Calculated properties

Bi2Ge3Te6 (space group R-3m) by HSE => computed VBM–CBM gap 1.0 eV [lab value: band gap 0.24 eV (0 K)]
CaCd2AsP (space group P-3m1) by HSEsol => computed VBM–CBM gap 1.2 eV
MgCd2As2 (space group P-3m1) by HSE => computed VBM–CBM gap 0.5 eV
half-Heusler LiAlSi by r2SCAN+rVV10 => computed VBM–CBM gap 0.3 eV
Ba2LuBeO3(BO3) (space group R3m) by HSE => computed VBM–CBM gap 5.8 eV
TlAuF2 (space group I4/mcm) by HSE => computed VBM–CBM gap 2.1 eV
Mg2Mn2CrO8 (space group C2/m) by r2SCAN+U => computed VBM–CBM gap 0.7 eV
Rb3BP2 (space group C2/c) by r2SCAN+rVV10 => computed VBM–CBM gap 1.9 eV
Mg3OsH6 (space group Cc) by r²SCAN => computed VBM–CBM gap 1.4 eV
Chevrel-phase lanthanum molybdenum sulfide by GGA-PBE => computed VBM–CBM gap 0.0 eV [lab value: band gap 0 eV (Chevrel, a metal, no gap)]
NaTl3Be2F8 (space group P-3m1) by HSE => computed VBM–CBM gap 5.2 eV
Tl2Cu2SiTe4 (space group Ibam) by r2SCAN+rVV10 => computed VBM–CBM gap 0.0 eV
aluminum fluoride oxide (space group P21/c) by HSE06+D3 => computed VBM–CBM gap 7.2 eV
Pb2GaSbO6 (space group Fm-3m) by HSE => computed VBM–CBM gap 2.4 eV
EuIrSi2 (space group Cmcm) by r²SCAN => computed VBM–CBM gap 0.0 eV
BaSF (space group Cmce) by HSE => computed VBM–CBM gap 2.9 eV [lab value: BaSF (C2/m): band gap 2.7 eV (optical reflectance)]
Ba2SrHf2SnO9 (space group P-3m1) by r²SCAN => computed VBM–CBM gap 4.9 eV
KCO2F (space group P-421m) by HSE => computed VBM–CBM gap 7.7 eV
ordered Cs1.5Na0.5Pb4O9 (space group P2/m) by r2SCAN+rVV10 => computed VBM–CBM gap 1.0 eV
AsTe2 (space group C2) by r2SCAN+rVV10 => computed VBM–CBM gap 0.0 eV
EuAlBO4 (space group I-4) by r²SCAN => computed VBM–CBM gap 1.3 eV
Tl2TiCl6 (space group Fm-3m) by GGA-PBE => computed VBM–CBM gap 2.1 eV
CaSiB2O6 (space group P1) by HSE => computed VBM–CBM gap 7.1 eV
Cs2AgBSe4 (space group Pc) by r2SCAN+rVV10 => computed VBM–CBM gap 1.8 eV
IrPSe (space group P213) by HSE => computed VBM–CBM gap 2.2 eV
ordered Hg0.8Cd0.2O (space group P1) by HSE06+D3 => computed VBM–CBM gap 2.4 eV
BaSrCo2O5 (space group Pmmm) by r2SCANh => computed VBM–CBM gap 1.7 eV
CsKCrO4 (space group P3m1) by r²SCAN => computed VBM–CBM gap 3.4 eV
LaNi2Rh3H6 (space group P3m1) by r²SCAN => computed VBM–CBM gap 0.0 eV
LiPt3Al5Sn (space group P3m1) by r²SCAN => computed VBM–CBM gap 0.0 eV
CsCuF4 (space group I4/mcm) by HSE => computed VBM–CBM gap 4.2 eV
Sr4CaO5 (space group I4/m) by HSE => computed VBM–CBM gap 4.9 eV